Computed values

PBEsol run on Ni₂YbB₂C (I4/mmm, #139), (100) surface plane, 3.5-Å-thick slab finished: computed bandgap = 0.0 eV [observed: bulk Ni2YbB2C (I4/mmm): band gap = 0 eV (a metal, no gap)]
LDA run on PdIrRu (P3m1, #156), (11-20) surface plane, 4.1-Å-thick slab finished: mean density of states in a window of roughly ±0.2 eV centred on E_F = 1.574 states/eV per atom
r2SCAN+rVV10 run on Sn2As2Se5 (P-3m1), Bi substituting for Se (next to 3 As), 1 in 20 (remark: doubtful: the cells may differ in a second way, such as a distortion that only some of them made, so their differences needn't come from the stated change) finished: energy of substitution = -0.1 eV
BEEF-vdW run on BaCu2GeS4 (P3121), neutral Cu vacancy, 24-atom cell (remark: doubtful: the moment doesn't fit the electron count, so bands are partly filled on this k-mesh) finished: net spin magnetization integrated over the cell = 0.740 μB, maximum local spin moment = 0.112 μB
PBEsol run on Sr₂SbBr (I4₁/amd, #141) finished: elastic constant C44 = 12.00 GPa, ν_H = 0.240, polycrystalline longitudinal elastic wave velocity v_l = 3.377 km/s, transverse sound velocity v_t of the polycrystalline aggregate = 1.975 km/s, θ_D from elastic constants = 199.5 K, hole effective mass (harmonic mean over directions) = 0.337 mₑ
TM run on HfMoO4 (Cmmm), neutral Hf vacancy, 24-atom cell finished: mean density of states in a window of roughly ±0.4 eV centred on E_F = 0.171 states/eV per atom, spin polarization P close to the Fermi level = 83.34 %, net spin magnetization integrated over the cell = 4 μB, maximum local spin moment = 0.935 μB
HISS+SOC run on Al₃InP₂Sb₂ (P3m1, #156), (11-20) surface plane, 6.3-Å-thick slab finished: computed lowest direct band-gap energy E_dir = 1.464 eV
HSE06 run on Tl2Se5 (C2/m), (010) surface, 12.3 Å film finished: computed bandgap = 1.0 eV
HSE06 run on In2TeMoO8 (Cmmm), (010) surface, 10.4 Å film finished: conduction band minimum below the vacuum level = 5.4 eV
LDA run on AuCuF₅ (C2/c, #15) (remark: doubtful) finished: computed widest DOS gap near the Fermi level E_F = 0.807 eV
HSE06 run on SnWS₄ (Pmmn, #59), two-dimensional structure, 1-layer-thick film finished: mean density of states in a window of roughly ±0.2 eV centred on E_F = 0.194 states/eV per atom
r2SCAN+rVV10 run on CaMg4Pd2 (P42/mnm), (001) surface, 8.8 Å film finished: workfunction = 3.7 eV
HSE06 run on YSc3In2N6 (C2) finished: computed widest DOS gap near the Fermi level E_F = 2.589 eV, computed HOMO-LUMO energy gap ΔE_HL = 2.589 eV
PBEsol run on BaCsTeF (P4/nmm, #129) finished: cell volume per atom = 33 Å3/atom
TM run on InY₂N (Cmcm, #63) finished: mean density of states in a window of roughly ±0.2 eV centred on E_F = 0.693 states/eV per atom
r2SCAN run on Sc4Rh2CuZn (R-3m) finished: computed bandgap = 0.0 eV